DFT results

Calculations on SnO2 [C2/c, no. 15] with HSE06@PBE yield a calculated band gap of 2.7 eV. In experiments on SnO2 (phase not stated), the band gap is 3.5 eV (before swift heavy ion irradiation).

With HSE06@PBE, we obtain for a freestanding sheet of TlBr (+3.2% biaxial strain in its plane) a calculated band gap of 4.0 eV.

With GGA-PBE, we obtain for FePd4 [R-3m, no. 166] (on the lattice of FeCu4) a calculated band gap of 0.0 eV.

Calculations on thortveitite-type In2Ge2O7 [C2/m, no. 12] (at 6 GPa) with HSE06@PBE yield a calculated band gap of 4.0 eV. Measurements on In2Ge2O7 (C2/m) at ambient pressure find a band gap of 4.43 eV.

Calculations on TiSiO4 [P2, no. 3] (+2.25% uniaxial strain along [010], other dimensions held) with GGA-PBEsol yield a calculated band gap of 4.0 eV.

Calculations on NaCaLaCl6 [P312, no. 149] with GGA-PBE yield a calculated band gap of 4.4 eV.

With LAK, we obtain for Na3PS2Se2 [Fmm2, no. 42] a calculated band gap of 2.2 eV.

With HSE06 hybrid DFT, we obtain for a sheet of HfSnS4 (on the lattice of TiSnS4) a calculated band gap of 1.0 eV.

With GGA-PBEsol, we obtain for KZnAs [P63/mmc, no. 194] a calculated band gap of 0.4 eV.

Calculations on Cr3MoO12 [Pmm2, no. 25] with GGA-PBEsol yield a calculated band gap of 0.0 eV.

Calculations on KBiSn2O6 [Amm2, no. 38] with HSE06 hybrid DFT yield a calculated band gap of 2.5 eV.

With DFT-LDA, we obtain for HfTi2N3 [I4/mmm, no. 139] (+2.25% biaxial strain in the (001) plane, other dimensions held) a calculated band gap of 0.0 eV.

Calculations on stishovite (SiO2) [P42/mnm] with GGA-PBEsol yield a calculated band gap of 5.5 eV. Measurements on it find an optical gap of 8.75 eV (single crystal, 290 K, optical absorption threshold).

With GW (G₀W₀@PBE), we obtain for InAlO3 [P63/mmc] (+0.5% biaxial strain in the (0001) plane) a calculated band gap of 4.0 eV.

Calculations on GeSi7 [P-43m, no. 215] (-2.25% biaxial strain in the (001) plane, other dimensions held) with DFT-LDA (remark: doubtful: the gap is so narrow that the bands may be crossed or inverted) yield a calculated band gap of 0.1 eV.

With PBE0, we obtain for YSc4GaN6 [P4mm] (on the lattice of YSc4InN6) a calculated band gap of 1.8 eV.